Computed values

Ta3Nb2Ru5 (P4/mmm), -1% biaxial strain in the (110) plane
functional: GGA-PBEsol
lattice parameter a: 3.029 Å
unit cell dimension c: 16.79 Å
ρ: 13.30 g cm⁻³
average nearest-neighbor distance ⟨dNN⟩: 2.674 Å
smallest first-neighbour distance of ruthenium: 2.641 Å
distance from ruthenium to the furthest atom in its first coordination sphere: 3.197 Å

gamma-ZrH (P42/mmc, #131), pressure: 3 GPa
functional: GGA-PBE
cell volume per atom: 13 A^3/atom
experiment: ZrH (P42/mmc) at ambient pressure: volume = 13.01 Å³/atom (diffraction)

Ti3V2CN4 (R3m, #160), pressure: 6 GPa
functional: GGA-PBE
near-Fermi-level density of states (DOS, window half-width ≈ 0.2 eV): 0.477 states/eV per atom

Li2Mg2NP (R3m)
functional: SevenNet-0 (machine-learned potential)
remark: without LO-TO splitting
highest-frequency Γ mode without LO–TO splitting: 498 cm^-1

1T'-TaTe2, -2% axial strain in the [100] direction
functional: PBE+D3(BJ)
near-Fermi-level density of states (DOS, window half-width ≈ 0.2 eV): 0.357 states/eV per atom
strain energy per atom: 2.098 meV per atom
uniaxial normal stress (compression negative): -1.361 GPa

GaPbTe (R-3m)
functional: r2SCAN+rVV10
near-Fermi-level density of states (DOS, window half-width ≈ 0.2 eV): 0.484 states/eV per atom

ZrTiSn2S8, 2D form, both in-plane lattice constants changed by +2%
functional: optB88-vdW
E_vac − E_CBM: 6.8 eV

VTi3O8 (C222, #21)
functional: DFT-LDA
remark: doubtful: it includes the strain energy of another functional's geometry
formation energy from the elements: -3.2 eV per atom

cubic perovskite NaSbO3
functional: GGA-PBEsol
cell volume per atom: 12 A^3/atom
experiment: NaSbO3 (R-3): volume = 12.92 Å³/atom (diffraction)

Mg3Cd2ZnSe6 (P1, #1), P1 ordering, 60% unlike pairs
functional: DFT-LDA
harmonic average of the effective mass of holes over crystal directions: 0.360 m₀

KBiZr2O6 (Amm2, #38)
functional: B3LYP
calculated smallest valence-to-conduction band gap at the same k-point: 5.575 eV

Ag2InAl3 (Fmm2, #42)
functional: MACE-MPA-0 (machine-learned potential)
G_Hill: 13.04 GPa
VRH Young's modulus: 36.71 GPa